{"compound": "TiVO4(100) surface", "space_group": "I41md, no. 109", "system": "9.7 Å film", "method": "TM", "work function [eV]": 5.38}
{"compound": "Sr2PtZn7", "space_group": "P-4m2", "system": "neutral Zn vacancy (site 5 of 5), 30-atom cell, from the pure elements", "method": "r2SCAN meta-GGA", "defect formation energy [eV]": 0.47}
{"compound": "Hf2VS4Se2", "space_group": "P-3m1, no. 164", "system": "neutral antisite Hf on the vanadium sublattice (Hf(V)), 36-atom cell, from the pure elements", "method": "DFT-LDA", "remark": "doubtful: it includes the strain energy of another functional's geometry", "defect formation energy [eV]": -2.24}
{"compound": "Hf2TiRu4Al", "space_group": "Pmmm", "method": "HSE06 hybrid DFT", "bulk modulus [GPa]": 223}
{"compound": "Mg2Si (magnesium silicide)", "space_group": "P4/nmm, no. 129", "method": "r2SCAN meta-GGA", "energy of formation [eV/atom]": -0.08, "experimental value": "Mg2Si (Fm-3m): formation enthalpy -67 kJ/mol"}
{"compound": "BeHgGeSe4", "space_group": "I-4, no. 82", "system": "neutral Ge-site vacancy (VGe), 35-atom cell, from the pure elements", "method": "GGA-PBEsol", "defect formation energy [eV]": 4.06}
{"compound": "ordered Cd0.75Hg0.25Se(110) surface", "space_group": "Pmc21, no. 26", "system": "11.3 Å film", "method": "r2SCAN+D3(BJ)-ATM+SOC", "remark": "doubtful: it includes the strain energy of another functional's geometry", "surface energy [J/m2]": 0.36}
{"compound": "Nb2Co2In(100) surface", "space_group": "P4/mbm, no. 127", "system": "14.0 Å film", "method": "GGA-PBEsol", "density of states within about 0.2 eV of the Fermi level [states/eV per atom]": 0.846}
{"compound": "ordered Ag8Si0.5Ge0.5", "space_group": "C2/m, no. 12", "method": "vdW-DF3-opt1", "remark": "doubtful: it includes the strain energy of another functional's geometry", "energy of formation [eV/atom]": 0.05}
{"compound": "CrPt5", "space_group": "P4/mmm, no. 123", "method": "GGA-PBEsol", "lattice constant a [Å]": 2.708, "lattice constant c [Å]": 11.78, "density [g/cm³]": 19.76, "mean distance to the nearest neighbour [Å]": 2.655, "shortest distance between two atoms [Å]": 2.603}
{"compound": "WRh3", "space_group": "P63/mmc, no. 194", "system": "Zn on the Rh site (ZnRh), 1 in 18", "method": "r2SCAN meta-GGA", "density of states within about 0.4 eV of the Fermi level [states/eV per atom]": 0.650}
{"compound": "Ba2Sn3S8", "space_group": "C2/m, no. 12", "system": "Se on the S site (SeS) (site 2 of 3), 1 in 16", "method": "CAM-B3LYP", "calculated widest gap near the Fermi level [eV]": 4.354, "calculated gap between filled and empty levels [eV]": 4.354}
{"compound": "Ru2Rh(10-10) surface", "space_group": "P-3m1, no. 164", "system": "9.3 Å film", "method": "r2SCAN meta-GGA", "surface energy [J/m2]": 2.94}
{"compound": "CaMn4Al8", "space_group": "I4/mmm, no. 139", "system": "Ni on the Mn site (NiMn), 25% Ni", "method": "PBEsol+DMFT", "largest lasting moment of a d shell in the paramagnet [μB]": 2.476, "largest instantaneous moment of a d shell [μB]": 2.879}
{"compound": "SrAg6Zn6", "space_group": "C2/m, no. 12", "system": "Al on the Zn site (AlZn) (site 1 of 2), 1 in 12", "method": "SOGGA", "density of states within about 0.4 eV of the Fermi level [states/eV per atom]": 0.320}
{"compound": "TaNbMnB4(010) surface", "space_group": "Imm2, no. 44", "system": "8.0 Å film", "method": "HSE06 hybrid DFT", "net moment [μB/atom]": 0.41}
{"compound": "TiIn7As5Sb3", "space_group": "Cm, no. 8", "system": "far pair", "method": "r2SCAN meta-GGA", "remark": "doubtful: the cells may differ in a second way, such as a distortion that only some of them made, so their differences needn't come from the stated change", "interaction energy of the pair (negative for attraction) [eV]": -0.155}
{"compound": "NbMo(100) surface", "space_group": "P4/nmm, no. 129", "system": "9.0 Å film", "method": "rVV10", "remark": "doubtful", "density of states within about 0.2 eV of the Fermi level [states/eV per atom]": 0.948}
{"compound": "AuCu4(110) surface", "space_group": "I4/mmm, no. 139", "system": "5.8 Å film", "method": "GGA-PBEsol", "density of states within about 0.2 eV of the Fermi level [states/eV per atom]": 0.353}
{"compound": "MnNiCu2", "space_group": "P4/mmm, no. 123", "system": "neutral H in an interstitial position (H(i)), 32-atom cell", "method": "r2SCAN meta-GGA", "density of states within about 0.4 eV of the Fermi level [states/eV per atom]": 0.313, "spin polarisation near the Fermi level [%]": -17.56, "net spin moment of the cell [μB]": 38.33, "largest spin moment on one atom [μB]": 3.935}
{"compound": "TiVN(100) surface", "space_group": "P4/nmm, no. 129", "system": "4.5 Å film", "method": "rVV10", "density of states within about 0.2 eV of the Fermi level [states/eV per atom]": 0.697}
{"compound": "NdRhSi3", "space_group": "I4mm", "method": "PBEsol+DMFT", "largest lasting moment of a d shell in the paramagnet [μB]": 0.004, "largest instantaneous moment of a d shell [μB]": 1.139}
{"compound": "ScAuIn", "system": "(11-20)-oriented slab, about 9 Å thick, with Al for the outermost In", "method": "r2SCAN meta-GGA", "work function [eV]": 4.33}
{"compound": "LaHfAu2Ga2", "space_group": "Amm2, no. 38", "system": "neutral antisite Hf on the Ga sublattice (HfGa), 24-atom cell", "method": "HISS", "density of states within about 0.4 eV of the Fermi level [states/eV per atom]": 0.447}